Simulation summary

compound & symmetry & case & functional & average volume per atom [A^3/atom] & measured \\
\hline
NbZrSi2O8 & I-4m2 & +1.5% biaxial strain in the (110) plane & DFT-PBEsol & 10.8 & - \\
Hf2ZrSe6 & P-3m1 & - & PBE+D3(BJ) & 24.3 & - \\
SnSiGe2 & Pm & - & DFT (r2SCAN) & 24.8 & - \\
Co$_3$Ni$_3$Cd$_2$N$_2$ & P4mm, No. 99 & - & DFT-PBEsol & 10.9 & - \\
gamma-Li$_3$BN$_2$ & - & - & DFT-PBEsol & 9.2 & Li3BN2 (P42/mnm): volume = 9.45 Å³/atom (diffraction) \\
ordered NiPdSi$_{1.5}$Ge$_{0.5}$ & Pm, No. 6 & - & DFT-PBE & 14.1 & - \\
SrAgSF & P4/nmm, No. 129 & -1.2% [001] uniaxial strain & DFT-PBEsol & 18.1 & - \\
ordered In$_{0.5}$Ga$_{0.25}$Al$_{0.25}$N & P3m1, No. 156 & pressurized to 12 GPa & SevenNet-0+D3(BJ) (machine-learned potential) & 12.5 & - \\
LiDySe$_2$ & R-3m, No. 166 & - & MACE-MPA-0 (machine-learned potential) & 23.4 & - \\
CSi$_5$ & P-6m2, No. 187 & (0001) plane strained biaxially by +0.5% & Tersoff (force field) & 16.5 & - \\
ZnSnN$_2$ & Pca2$_1$, No. 29 & - & PET-OMat-S (machine-learned potential) & 14.1 & - \\
ordered Ge$_{0.5}$Si$_{2.5}$N$_4$ & Pm, No. 6 & (001) plane strained biaxially by -3% & DFT-PBEsol & 10.4 & - \\
Ge7Si5 & P3m1 & - & DFT (r2SCAN) & 21.6 & - \\
CaCu5-type YCo$_5$ & - & (10-10) plane strained biaxially by -1.5% & MACE-MPA-0 (machine-learned potential) & 13.7 & unstrained YCo5 (P6/mmm): volume = 13.88 Å³/atom (diffraction) \\
Sr2Cu3InO7 & Pmmm & at 2 GPa & PET-MAD-S 1.6 (machine-learned potential) & 12.0 & - \\
CdZn$_2$STe$_2$ & Cm, No. 8 & - & DFT-PBEsol & 26.5 & - \\
hexagonal InGaO$_3$ & - & (11-20) plane strained biaxially by -1.5% & PET-OMat-S (machine-learned potential) & 11.8 & unstrained InGaO3 (P63/mmc): volume = 11.42 Å³/atom (diffraction) \\
ordered Ta$_{1.5}$Nb$_{1.5}$Pb & R32, No. 155 & - & MACE-MPA-0 (machine-learned potential) & 19.1 & - \\
wurtzite GaAs & P6$_3$mc, No. 186 & - & r²SCAN+D3(BJ)-ATM & 22.5 & GaAs (F-43m): volume = 22.59 Å³/atom (diffraction) \\
Ge3S2Se & P-3m1 & - & DFT (r2SCAN) & 20.4 & - \\
Bi$_2$Te$_3$ & R-3m, No. 166 & - & PBE+D3(BJ) & 33.6 & volume = 33.95 Å³/atom (diffraction) \\
Si$_2$CGe & Cm, No. 8 & (001) plane strained biaxially by -1% & rVV10 & 18.5 & - \\
In$_2$AlAs$_2$P & P3m1, No. 156 & pressurized to 3 GPa & DFT-PBEsol & 24.4 & - \\
YScIn$_2$N$_4$ & Imma, No. 74 & ordering with Imma symmetry, 46% of pairs unlike & DFT-PBEsol & 12.6 & - \\